Computed values

Formula, Symmetry, System, Functional, Remark, Result, lab value
hexagonal Ti5Ge3, "P6_3/mcm, no. 193", -, HSEsol, -, formation energy -0.8 eV per atom, "formation enthalpy -558.4 kJ/mol (powder, 298 K, Knudsen effusion mass spectrometry)"
V2CAs, P63/mmc, -, LDA, -, lattice constant a 3.049 Å; lattice constant c 11.188 Å, "a = 3.11, c = 11.3 Å (MAX phase)"
La5Ge3, P63/mcm, -, r2SCAN+D4, -, magnetic moment 0.2 μB per atom, -
claudetite I (As2O3), -, -, BLYP, it relaxed far from the starting structure, volume 28 Å³ per atom, "volume 16.34 Å³/atom (298 K, diffraction)"
zinc-blende BeTe, -, -, OFR2, -, bulk modulus 59 GPa, bulk modulus 66.8 GPa
B1 NaH, -, -, MS2, -, formation energy -0.3 eV per atom, "formation enthalpy -56.3 kJ/mol (rock-salt, 298 K)"
ilmenite-type CoTiO3, -, -, rev-vdW-DF2, -, lattice constant a 5.027 Å; lattice constant c 13.900 Å, "a = 5.066, c = 13.918 Å (ilmenite type, 298 K, X-ray diffraction)"
MnP-type PtGe, Pnma, -, HSEsol, -, formation energy -0.6 eV per atom, formation enthalpy -91 kJ/mol (by direct synthesis calorimetry)
tetragonal MnSn2, "I4/mcm, no. 140", -, PBE0, -, spin moment of Mn 4.12 μB, "ordered moment 2.33 μB (tetragonal, for Mn, 4.2 K)"
cubic SrTiO3, -, -, vdW-DF-cx, -, volume 12 Å³ per atom, volume 11.91 Å³/atom (diffraction)
orthorhombic Ba2GdInSe5, "Cmc2_1, no. 36", -, HSE06, -, formation energy -1.8 eV per atom, -
LiGaO2, Pna21, -, r2SCAN, -, lattice constant a 5.399 Å; lattice constant c 5.013 Å, "a = 5.406, b = 6.38, c = 5.013 Å (beta, orthorhombic, Pna2_1 setting, X-ray powder diffraction, on the paper's own axes)"
gadolinium gallium garnet (Gd3Ga5O12), -, -, PBE0, -, formation energy -2.6 eV per atom, -
marcasite FeTe2, -, -, r2SCAN0, -, magnetic moment 0.7 μB per atom, -
SrC2-I, -, -, r2SCANh, -, theoretical band gap 2.8 eV, -
cubic InTe, "Fm-3m, no. 225", -, MS2, -, lattice constant a 6.157 Å, "a = 6.154 Å (NaCl type, metastable, retained from high pressure, X-ray powder diffraction)"
tetragonal Cr5Ge3, "I4/mcm, no. 140", -, BLYP, -, lattice constant a 9.541 Å; lattice constant c 4.870 Å, "a = 9.427, c = 4.786 Å (D8m)"
α-GeTe, R3m, -, RPBE, -, formation energy -0.1 eV per atom, formation enthalpy -49.6 kJ/mol (at 298 K)
tetragonal Cu3SbSe4, "I-42m, no. 121", -, PBE, -, volume 23 Å³ per atom, volume 22.59 Å³/atom (diffraction)
Na2Ga2GeS6, Fdd2, -, HSE06+D3, -, formation energy -1.0 eV per atom, -
rhombohedral S, "R-3, no. 148", -, B3LYP, it relaxed far from the starting structure, theoretical least direct gap 4.37 eV, -
rutile MnF2, -, on the r2SCAN+U structure, G₀W₀@r2SCAN+U with spin-orbit coupling, -, theoretical band gap 6.5 eV, band gap 9.0 eV (rutile)
monoclinic Pb2NbO2(SeO3)2Cl, "P2_1, no. 4", on the r2SCAN structure, r2SCAN0, -, theoretical least direct gap 4.76 eV, -
cubic Fe3Si, "Fm-3m, no. 225", -, r2SCAN0, -, spin moment of Fe 3.09 μB, ordered moment 1.2 μB (for Fe)